Q: What does GGA-PBEsol give for rock-salt thallium(I) bromide (Fm3̄m)?
A: The unit-cell edge length a is 6.559 Å, the ρ is 6.691 g cm⁻³, the mean distance to the closest neighbouring atom is 3.280 Å, the shortest center-to-vertex distance in the Tl coordination polyhedron is 3.280 Å and the longest Tl–neighbour distance in the first coordination sphere is 3.280 Å.
In the lab, TlBr (Fm-3m) shows a = 6.56 Å (film). In the lab, TlBr (cubic, Pm-3m) shows a density of 7.5 g/cm³.

Q: What does r²SCAN give for Ru₄GeSi₃ (R3) (-3% isotropic strain within the (0001) plane)?
A: The unit-cell edge length a is 6.484 Å, the lattice constant c is 8.466 Å, the ρ is 9.068 g cm⁻³, the mean distance to the closest neighbouring atom is 2.374 Å, the shortest center-to-vertex distance in the Ge coordination polyhedron is 2.466 Å and the longest Ge–neighbour distance in the first coordination sphere is 2.936 Å.

Task: estimate the GGA-PBEsol result for LiFeS₂ (lithium iron sulfide) (C2/m) (+1.5% isotropic strain within the (001) plane).
Answer: unit-cell edge length a 5.922 Å, b-axis lattice constant 3.433 Å, lattice constant c 5.507 Å, ρ 3.764 g cm⁻³, mean distance to the closest neighbouring atom 2.348 Å and shortest center-to-vertex distance in the S coordination polyhedron 2.279 Å

Q: What does GGA-PBEsol give for Pb₃S₂Se (P3̄m1)?
A: The unit-cell edge length a is 4.219 Å, the lattice constant c is 20.68 Å, the ρ is 7.964 g cm⁻³, the mean distance to the closest neighbouring atom is 2.977 Å, the shortest center-to-vertex distance in the Pb coordination polyhedron is 2.956 Å and the longest Pb–neighbour distance in the first coordination sphere is 3.037 Å.

Task: estimate the r²SCAN result for KMgNiO₆I (P312) (+2.4% isotropic strain within the (0001) plane).
Answer: unit-cell edge length a 5.308 Å, lattice constant c 6.428 Å, ρ 3.652 g cm⁻³, mean distance to the closest neighbouring atom 2.043 Å, shortest center-to-vertex distance in the O coordination polyhedron 1.905 Å and longest O–neighbour distance in the first coordination sphere 2.113 Å

Q: What does r²SCAN give for Hf₃Mo₃C₂N₄ (P3̄m1) (5 GPa)?
A: The unit-cell edge length a is 3.052 Å, the lattice constant c is 16.67 Å, the ρ is 11.16 g cm⁻³, the mean distance to the closest neighbouring atom is 2.229 Å, the shortest center-to-vertex distance in the N coordination polyhedron is 2.215 Å and the longest N–neighbour distance in the first coordination sphere is 2.277 Å.

Task: estimate the GGA-PBEsol result for Pd2Si (P63/mmc) (at 16 GPa) (remark: doubtful).
Answer: unit-cell edge length a 4.094 Å

Q: What does GGA-PBE give for HfZr₂CN₂ (I4mm)?
A: The unit-cell edge length a is 3.259 Å, the lattice constant c is 13.91 Å, the ρ is 9.013 g cm⁻³, the mean distance to the closest neighbouring atom is 2.288 Å, the shortest center-to-vertex distance in the Zr coordination polyhedron is 2.303 Å and the longest Zr–neighbour distance in the first coordination sphere is 2.367 Å.

Q: What does PBE+U give for K₃CrGe₂O₇ (C2/c)?
A: The unit-cell edge length a is 8.706 Å, the b-axis lattice constant is 18.05 Å, the lattice constant c is 7.398 Å and the lattice parameter β (conventional cell) is 126.0 deg.

Q: What does GGA-PBE give for ScLuAl₂O₆ (scandium lutetium aluminum oxide) (Pmma) (2 GPa)?
A: The unit-cell edge length a is 7.455 Å, the b-axis lattice constant is 5.168 Å, the lattice constant c is 5.109 Å, the ρ is 6.241 g cm⁻³, the mean distance to the closest neighbouring atom is 1.936 Å and the shortest center-to-vertex distance in the O coordination polyhedron is 1.871 Å.

Task: estimate the r²SCAN result for W₃MoO₁₂ (tungsten molybdenum oxide) (P4/mmm) (+2.4% isotropic strain within the (110) plane).
Answer: unit-cell edge length a 7.632 Å, lattice constant c 3.896 Å, ρ 6.149 g cm⁻³, mean distance to the closest neighbouring atom 1.917 Å, shortest center-to-vertex distance in the W coordination polyhedron 1.908 Å and longest W–neighbour distance in the first coordination sphere 1.948 Å

Task: estimate the GGA-PBEsol result for MnZnAl₄Te₈ (manganese zinc aluminum telluride) (C2) (+1% isotropic strain within the (001) plane).
Answer: unit-cell edge length a 13.60 Å, b-axis lattice constant 5.949 Å, lattice constant c 11.67 Å, ρ 4.884 g cm⁻³, mean distance to the closest neighbouring atom 2.645 Å and shortest center-to-vertex distance in the Mn coordination polyhedron 2.678 Å

Q: What does GGA-PBE give for Hg (elemental mercury) (P6/mmm) (remark: doubtful)?
A: The unit-cell edge length a is 5.560 Å.

Q: What does r²SCAN give for PbHgTe2 (R-3m) (at 2 GPa)?
A: The unit-cell edge length a is 4.424 Å, the lattice constant c is 21.39 Å, the ρ is 9.112 g cm⁻³, the mean distance to the closest neighbouring atom is 3.085 Å, the shortest center-to-vertex distance in the Hg coordination polyhedron is 3.054 Å and the longest Hg–neighbour distance in the first coordination sphere is 3.054 Å.

Q: What does GGA-PBE give for HfZrN₂ (hafnium zirconium nitride) (C2/m)?
A: The unit-cell edge length a is 10.70 Å, the b-axis lattice constant is 3.236 Å, the lattice constant c is 5.607 Å, the ρ is 10.35 g cm⁻³, the mean distance to the closest neighbouring atom is 2.270 Å and the lattice parameter β (conventional cell) is 100.1 deg.

Q: What does GGA-PBE give for Fe2Co3Ni (Cm) (+2.25% biaxial strain in the (100) plane)?
A: The unit-cell edge length a is 8.260 Å, the b-axis lattice constant is 4.096 Å, the lattice constant c is 5.026 Å, the ρ is 8.309 g cm⁻³, the mean distance to the closest neighbouring atom is 2.403 Å and the shortest center-to-vertex distance in the Ni coordination polyhedron is 2.453 Å.

Q: What does r²SCAN give for the Ti-Ir-Co compound TiIrCo₂ (P4/mmm)?
A: The unit-cell edge length a is 3.662 Å, the lattice constant c is 3.664 Å, the ρ is 12.10 g cm⁻³, the mean distance to the closest neighbouring atom is 2.589 Å, the shortest center-to-vertex distance in the Co coordination polyhedron is 2.589 Å and the longest Co–neighbour distance in the first coordination sphere is 2.590 Å.

Q: What does GGA-PBEsol give for CdPtH₆ (cadmium platinum hydride) (R3̄) (1.5 GPa)?
A: The unit-cell edge length a is 4.474 Å, the lattice constant c is 11.87 Å, the ρ is 7.593 g cm⁻³, the mean distance to the closest neighbouring atom is 1.692 Å, the shortest center-to-vertex distance in the Cd coordination polyhedron is 2.045 Å and the longest Cd–neighbour distance in the first coordination sphere is 2.045 Å.

Q: What does GGA-PBEsol give for Zn₄GeSiO₈ (I4̄) (uniaxial strain ε = -0.75% along [001])?
A: The unit-cell edge length a is 7.099 Å, the lattice constant c is 6.482 Å, the ρ is 4.984 g cm⁻³, the mean distance to the closest neighbouring atom is 1.776 Å, the shortest center-to-vertex distance in the O coordination polyhedron is 1.650 Å and the longest O–neighbour distance in the first coordination sphere is 1.956 Å.

Q: What does GGA-PBEsol give for Ga₄SbP₃As₂ (Cm) (+1% isotropic strain within the (001) plane)?
A: The unit-cell edge length a is 12.87 Å, the b-axis lattice constant is 3.988 Å, the lattice constant c is 10.31 Å, the ρ is 4.656 g cm⁻³, the mean distance to the closest neighbouring atom is 2.415 Å and the shortest center-to-vertex distance in the Ga coordination polyhedron is 2.357 Å.

Task: estimate the GGA-PBEsol result for Ba₃ZrTi₂O₉ (barium zirconium titanium oxide) (P3̄m1).
Answer: unit-cell edge length a 5.726 Å, lattice constant c 7.021 Å, ρ 6.189 g cm⁻³ and mean distance to the closest neighbouring atom 2.162 Å

Task: estimate the PBE+U result for Na2VP2O8 (P4bm).
Answer: unit-cell edge length a 8.352 Å and lattice constant c 5.023 Å

Task: estimate the PBE+D3(BJ) result for Ga2SeS (P-6m2).
Answer: unit-cell edge length a 3.680 Å, lattice constant c 15.67 Å, ρ 4.527 g cm⁻³ and mean distance to the closest neighbouring atom 2.406 Å

Task: estimate the GGA-PBE result for ScPb₂NbO₆ (scandium lead niobium oxide) (Amm2) (-1.5% isotropic strain within the (100) plane).
Answer: unit-cell edge length a 8.194 Å, b-axis lattice constant 5.801 Å, lattice constant c 5.933 Å, ρ 7.634 g cm⁻³, mean distance to the closest neighbouring atom 2.044 Å and shortest center-to-vertex distance in the Sc coordination polyhedron 2.018 Å

Task: estimate the PBE+U result for CsLaMnO₄ (cesium lanthanum manganese oxide) (P4/nmm).
Answer: unit-cell edge length a 3.910 Å and lattice constant c 14.98 Å

Q: What does GGA-PBE give for Lu5Cr6In11 (Amm2)?
A: The unit-cell edge length a is 4.487 Å, the b-axis lattice constant is 14.86 Å and the lattice constant c is 14.83 Å.

Task: estimate the GGA-PBEsol result for TaNbO₅ (tantalum niobium oxide) (P2/m) (-1% isotropic strain within the (100) plane).
Answer: unit-cell edge length a 5.679 Å, b-axis lattice constant 3.523 Å, lattice constant c 11.86 Å, ρ 4.951 g cm⁻³, mean distance to the closest neighbouring atom 1.856 Å and shortest center-to-vertex distance in the Ta coordination polyhedron 1.817 Å

Task: estimate the GGA-PBEsol result for 2H-BaMnO3 (P63/mmc) (at 3 GPa) (remark: not the ground state).
Answer: unit-cell edge length a 5.607 Å, lattice constant c 4.814 Å, ρ 6.087 g cm⁻³, mean distance to the closest neighbouring atom 2.078 Å, shortest center-to-vertex distance in the Ba coordination polyhedron 2.808 Å and longest Ba–neighbour distance in the first coordination sphere 2.990 Å
In experiments on BaMnO3 (P63/mmc) at ambient pressure, a = 5.7, c = 4.816 Å (295 K, powder X-ray diffraction). In experiments on BaMnO3 (β, hexagonal, P63/mmc) at ambient pressure, the density is 6.07 g/cm³ (pycnometry).

Task: estimate the GGA-PBEsol result for Ta₂O₅ (tantala) (C2/m) (uniaxial strain ε = +1.6% along [010]).
Answer: unit-cell edge length a 8.415 Å, b-axis lattice constant 6.833 Å, lattice constant c 5.593 Å, ρ 5.957 g cm⁻³, mean distance to the closest neighbouring atom 1.877 Å and shortest center-to-vertex distance in the O coordination polyhedron 1.853 Å
As measured, unstrained Ta2O5 (α, tetragonal) has a density of 8.53 g/cm³ (X-ray).

Task: estimate the GGA-PBE result for rock-salt ScBi (Fm-3m).
Answer: unit-cell edge length a 6.027 Å, ρ 7.704 g cm⁻³ and mean distance to the closest neighbouring atom 3.014 Å
When it is measured, a = 5.954 Å (NaCl type, X-ray diffraction).

Q: What does PBE+U give for VHfF₇ (vanadium hafnium fluoride) (P2₁)?
A: The unit-cell edge length a is 5.461 Å, the b-axis lattice constant is 5.312 Å, the lattice constant c is 9.194 Å and the lattice parameter β (conventional cell) is 97.60 deg.

Q: What does rev-vdW-DF2 give for Cd₂Bi₂Te₅ (cadmium bismuth telluride) (P3̄m1) (uniaxial strain ε = +1.5% along [11̄00])?
A: The unit-cell edge length a is 4.568 Å, the lattice constant c is 17.08 Å, the ρ is 6.967 g cm⁻³, the mean distance to the closest neighbouring atom is 2.985 Å, the shortest center-to-vertex distance in the Cd coordination polyhedron is 2.777 Å and the longest Cd–neighbour distance in the first coordination sphere is 2.778 Å.